Computed values

GGA-PBE run on Ba4MgCdSn2 (space group #166) finished: ΔE_f = -0.48 eV atom⁻¹
AM05 run on Ag3AsSe3 (space group R3c) (remark: doubtful: it includes the strain energy of another functional's geometry) finished: ΔE_f = -0.04 eV atom⁻¹; vs measured: formation enthalpy = -102 kJ/mol (at 298 K, by electromotive force measurements)
GGA-PBEsol run on SiO2 (silicon dioxide) (space group #33), uniaxial strain ε = -0.8% along [001] finished: lowest optical phonon frequency at Γ (imaginary shown as negative) = 99.91 cm-1
LDA (VWN) run on SnSeS (space group #156) finished: computed energy band gap = 0.58 eV; vs measured: SnSeS (alloy, P-3m1): band gap = 1.59 eV (nanostructure, diffuse reflectance)
SevenNet-l3i5 (machine-learned potential) run on ScBN2 (space group #156) finished: lowest optical phonon frequency at Γ (imaginary shown as negative) = 179.9 cm-1
PET-MAD-S 1.6+D3(BJ) (machine-learned potential) run on CsAu3SbCl (space group P3m1) (remark: doubtful: it relaxed to a cell whose proportions differ from the given one's by over 8%) finished: average volume per atom = 30.1 A^3/atom
GGA-PBE run on V2O3 (vanadium(III) oxide) (space group #166) finished: N(E) within ~0.2 eV of E_F = 0.450 states/eV per atom
GGA-PBE run on Sn2SbAuS5 (space group #156) finished: ΔE_f = -0.16 eV atom⁻¹